Simulation summary

derived from the RPA on formation and cohesion (on PBEsol's orbitals) gives wurtzite-derived Mg₂SbN₃ a RPA formation energy per N atom of -0.92 eV.

HSE06 gives CsAgH₂ in I4̄2d, tetragonal a cell volume per atom of 19.9 Å³/atom.

r2SCAN predicts that Pt₂CuAl in P4/mmm, tetragonal has a formation enthalpy of -0.75 eV/atom.

r2SCAN+rVV10 predicts that KReO₄ in I4₁/amd, tetragonal has a magnetization M of 0.00 μB per atom.

r2SCAN predicts that Rb₂C₂O₄(CO₃) in P2₁, monoclinic has a crystal density of 2.52 g/cm^3, an energy relative to competing phases of 25 meV per atom and an atomisation energy per atom of 5.29 eV/atom.

PBEsol predicts that Ta₂Ru in P4₂/mnm, tetragonal has a cell volume per atom of 16.2 Å³/atom.

r2SCAN predicts that CsCuZrSe3 in Cmcm has a cell volume per atom of 27.1 Å³/atom. When it is measured, the volume is 26.32 Å³/atom (153 K, diffraction).

HSE06 predicts that TlLuHgTe₃ in Cmcm, orthorhombic has a theoretical E_gap of 1.47 eV.

PBE0 gives cubic perovskite CsCdF3 in Pm-3m a formation enthalpy of -2.58 eV/atom.

PBE gives LaMgCo₄ in F4̄3m, cubic a magnetization M of 0.80 μB per atom.

r2SCAN+rVV10 gives CrO₂F₂ in P2₁/c, monoclinic a cell volume per atom of 12.2 Å³/atom. Experimentally, it has a volume of 12.49 Å³/atom (153 K, diffraction).

r2SCAN+U predicts that Ba₂CrF₆ in P1̄, triclinic has a magnetization M of 0.00 μB per atom.